First-principles data

According to DFT (PBEsol), monoclinic Ga2CaSr2As4 (#12) has a mean atomic volume of 24.5 Å^3/atom.
According to MACE-MPA-0 (machine-learned potential), anatase HfO2 (I41/amd) has a mean atomic volume of 14.2 Å^3/atom. In experiments on HfO2 (P21/c), the volume is 11.53 Å³/atom (diffraction).
According to DFT (PBEsol), monoclinic PtTi2ZrSi4 (#6) has a mean atomic volume of 15.4 Å^3/atom.
According to DFT (PBEsol), Ta4W3Ru (Pmmm) has a mean atomic volume of 16.3 Å^3/atom.
According to DFT (r2SCAN), trigonal Pd2TiO6 (#162) has a mean atomic volume of 10.4 Å^3/atom.
At the PET-OMat-S (machine-learned potential) level, Ni4InGa5 (Cm) shows a mean atomic volume of 14.8 Å^3/atom.
At the DFT (r2SCAN) level, monoclinic ordered In0.5Al0.5P0.5Sb0.5 (#11) shows a mean atomic volume of 23.0 Å^3/atom.
At the DFT (PBEsol) level, Pd5Ni4 (Immm) (spins alternating (100) planes) shows a mean atomic volume of 12.8 Å^3/atom.
At the DFT (PBEsol) level, Al4AsSb3 (Fmm2) shows a mean atomic volume of 27.6 Å^3/atom.
According to r2SCAN+D3(BJ), hexagonal V3WS4Te4 (#187) has a mean atomic volume of 21.2 Å^3/atom.
At the MACE-MPA-0 (machine-learned potential) level, trigonal Cd2Pd4Mg3 (#164) shows a mean atomic volume of 17.4 Å^3/atom.
At the HISS+SOC level, YGaSnSi (P4/mmm) shows a mean atomic volume of 20.8 Å^3/atom.
According to BEEF-vdW, Ta2Ni5Pd5 (Pmmm) (-2% uniaxial strain along [010]) has a mean atomic volume of 14.0 Å^3/atom.
According to DFT (PBEsol), tetragonal PbK2Br6 (#87) has a mean atomic volume of 32.6 Å^3/atom.
At the r2SCAN+D3(BJ) level, monoclinic Sb2SSeTe (#12) shows a mean atomic volume of 28.1 Å^3/atom.
At the MS0 level, trigonal Al3In3P4As2 (#156) (+3% equibiaxial strain in (0001)) shows a mean atomic volume of 25.1 Å^3/atom.